First-principles data

Mg6S4TeSe (P3), -2.4% biaxial strain in the (0001) plane | DFT (PBEsol) | out-of-plane strain ε⊥ for the (0001) orientation 2.457 %
TiAl3-type Pd3V, +2.4% biaxial strain in the (001) plane, other dimensions held | DFT (PBEsol) | mean NN distance 2.743 angstrom | distance from vanadium to the closest atom in its first coordination shell 2.743 angstrom | longest V bond length in the first coordination shell 2.762 angstrom
InAlN2 (P3m1), +1.5% uniaxial strain along [0001] | DFT-LDA (remark: doubtful) | mean high-frequency relative permittivity 6.475
tin telluride (P6_3/mmc) | DFT-LDA (remark: doubtful: it includes the strain energy of another functional's geometry) | enthalpy of formation -0.08 eV per atom [expt.: SnTe (Fm-3m): formation enthalpy -60.67 kJ/mol, or -0.3144 eV/atom (298 K, mass spectrometry of the vapour)]
TiSeTe (P63mc) | DFT-LDA (remark: doubtful) | density of states within about 0.2 eV of the Fermi energy 0.521 states/eV per atom
indium (I4_1/amd) | DFT (PBE) | density of states within about 0.2 eV of the Fermi energy 0.570 states/eV per atom
platinum disulfide (P6_3mc) | PBE+D3(BJ) | crystallographic density Dx 7.748 g cm⁻³ | mean NN distance 2.388 angstrom | length of lattice vector a 3.553 angstrom | cell length c 10.16 angstrom | ⟨dNN⟩ (Pt site, 6-fold coordination) 2.389 angstrom [expt.: PtS2 (hexagonal, P-3m1): density 7.66 g/cm³ (powder)]
SnAl2CdO6 (P-3m1) | DFT-LDA | V/N 11.1 Å^3/atom
T-phase bismuth ferrite, +1.5% biaxial strain in the (001) plane | rev-vdW-DF2 | out-of-plane strain ε⊥ for the (001) orientation -2.031 %
Zn4MgS4Se (R3m), +3% uniaxial strain along [0001] | DFT (PBE) | V/N 21.7 Å^3/atom
CoHf10Sb5 (I422) | DFT (PBE) | enthalpy of formation -0.46 eV per atom
rutile tungsten dioxide (P4_2/mnm), at 2.5 GPa | r²SCAN+rVV10 | V/N 10.9 Å^3/atom [expt.: WO2 (P21/c) at ambient pressure: volume 11.09 Å³/atom (diffraction)]